Computed values

crystal & space group & case & method & remark & theoretical smallest direct gap [eV] & experiment \\
\hline
MgF2 & Pbcn & (010) surface, 8.3 Å film & GW (G0W0 from PBEsol) & doubtful & 11.29 & bulk MgF2 (P42/mnm): band gap 12.4 eV (reflectance) \\